DFT results

tetragonal CaBe2Ge2 [P4/nmm, #129], (100) slab, 8.1 Å slab; PBE+D3(BJ); calculated band gap: 0.0 eV
Zr3ClF5, 2D sheet; DFT (PBEsol); calculated band gap: 1.4 eV
BN [P-6m2], sheet, 2 layers; HSE06@PBE; calculated band gap: 5.7 eV; vs experiment: BN (P-6m2): optical gap = 6.15 eV (nanostructure, 1 layer, 4 K, deep-UV reflectance contrast)
SnGeSe2 [P21/m]; DFT (LDA); calculated band gap: 0.5 eV
3R-indium monoselenide, 2D sheet, thickness of 3 layers; LDA (VWN); calculated band gap: 0.6 eV; vs experiment: InSe (R3m): band gap = 1.62 eV (nanostructure, 4 layers, 300 K, Photoluminescence)
orthorhombic zirconium monogermanide [Pnma, #62], (100) slab, 3.5 Å slab; DFT (PBE); calculated band gap: 0.0 eV; vs experiment: bulk ZrGe (Pnma): band gap = 0 eV (metallic, no gap)
triclinic SnCSi4 [P1, #1]; DFT (PBEsol) (remark: doubtful: the gap is so narrow that the bands may be crossed or inverted); calculated band gap: 0.0 eV
A15 Nb3Al [Pm-3n]; PW91; calculated band gap: 0.0 eV; vs experiment: band gap = 0 eV (a metal, no gap)